Na2PtH4 (I4/mmm): calculated and measured properties

### Lattice constant a
| source | value | notes |
|---|---|---|
| PBE | 5.27 Å | calculated |
| PBEsol | 5.189 Å | calculated |
| lab | 5.274 Å | powder diffraction |
| lab | 5.27 Å | diffraction |

### Volume
| source | value | notes |
|---|---|---|
| SevenNet-0 (machine-learned potential) | 13.27 Å³/atom | calculated |
| PET-OMAD-S (machine-learned potential) | 12.78 Å³/atom | calculated |
| r2SCAN+rVV10 | 12.44 Å³/atom | calculated |
| PBE0 | 13.16 Å³/atom | calculated |
| PBE | 13.42 Å³/atom | calculated |
| HSE06 | 13.17 Å³/atom | calculated |
| PBEsol | 12.78 Å³/atom | calculated |
| r2SCANh | 12.82 Å³/atom | calculated |
| MACE-MPA-0 (machine-learned potential) | 13.45 Å³/atom | calculated |
| LDA | 12.05 Å³/atom | calculated |
| r2SCAN | 12.84 Å³/atom | calculated |
| lab | 13.49 Å³/atom | diffraction |

### Lattice constant c
| source | value | notes |
|---|---|---|
| PBE | 6.726 Å | calculated |
| PBEsol | 6.646 Å | calculated |
| lab | 6.788 Å | powder diffraction |
| lab | 6.8 Å | diffraction |